Task: estimate the MACE-MPA-0 (machine-learned potential) result for W4Ti3 (I4mm) (remark: without LO-TO splitting).
Answer: highest optical phonon frequency at Γ 234 cm⁻¹

Q: What does LDA give for Ge2SbGaTe5 (P3m1) (remark: without LO-TO splitting)?
A: The highest optical phonon frequency at Γ is 175 cm⁻¹.

Task: estimate the PBE result for Mg2CdZnS4 (I-42m) (-1.2% (001) biaxial strain) (remark: without LO-TO splitting).
Answer: highest optical phonon frequency at Γ 340 cm⁻¹

Task: estimate the PET-OMAD-S (machine-learned potential) result for zirconia (Pca21) (-1% (001) biaxial strain) (remark: without LO-TO splitting).
Answer: highest optical phonon frequency at Γ 714 cm⁻¹
As measured, unstrained ZrO2 (monoclinic, P21/c) has a highest zone-centre phonon of 757 cm⁻¹ (highest Raman-active mode, Raman spectroscopy).

Q: What does PET-OMat-S (machine-learned potential) give for WRu (P4/mmm) (remark: without LO-TO splitting)?
A: The highest optical phonon frequency at Γ is 199 cm⁻¹.

Task: estimate the EAM (force field) result for WMo2 (Fmmm) (+1.5% (001) biaxial strain, out-of-plane dimension fixed) (remark: without LO-TO splitting).
Answer: highest optical phonon frequency at Γ 247 cm⁻¹

Q: What does PBE give for ordered Si0.5Ge0.5 (P1) (under 10 GPa pressure) (remark: without LO-TO splitting)?
A: The highest optical phonon frequency at Γ is 504 cm⁻¹.
As measured, Si0.5Ge0.5 (diamond-type random alloy, Fd-3m) has a highest zone-centre phonon of 490 cm⁻¹ (film, 300 K, Raman scattering).

Q: What does PBEsol give for ordered Mg0.5Hg0.5S (R3m) (remark: without LO-TO splitting)?
A: The highest optical phonon frequency at Γ is 329 cm⁻¹.

Q: What does MACE-MPA-0+D3(BJ) (machine-learned potential) give for KYHf2O6 (I-42m) (remark: without LO-TO splitting)?
A: The highest optical phonon frequency at Γ is 766 cm⁻¹.

Q: What does PBEsol give for NaCl-type barium telluride (-4.5% strain applied along the [111] axis) (remark: without LO-TO splitting)?
A: The highest optical phonon frequency at Γ is 100 cm⁻¹.

Q: What does r2SCAN give for h-ScN (P63/mmc) (remark: without LO-TO splitting)?
A: The highest optical phonon frequency at Γ is 520 cm⁻¹.
In experiments on ScN (Fm-3m), the highest zone-centre phonon is 340.7 cm⁻¹ (film, spectroscopic ellipsometry).

Q: What does PET-OMAD-S (machine-learned potential) give for Ag3In2CoO6 (C2/m) (remark: without LO-TO splitting)?
A: The highest optical phonon frequency at Γ is 590 cm⁻¹.

Task: estimate the PET-MAD-S 1.6 (machine-learned potential) result for ordered GaTe0.5S0.5 (R-3m) (remark: without LO-TO splitting).
Answer: highest optical phonon frequency at Γ 180 cm⁻¹

Task: estimate the PBEsol result for Cd2MgS3 (P3m1) (remark: without LO-TO splitting).
Answer: highest optical phonon frequency at Γ 355 cm⁻¹

Task: estimate the PBE result for a sheet of GeTe (remark: without LO-TO splitting).
Answer: highest optical phonon frequency at Γ 197 cm⁻¹

Q: What does r2SCAN give for delta-AuSn (P63/mmc) (remark: without LO-TO splitting)?
A: The highest optical phonon frequency at Γ is 156 cm⁻¹.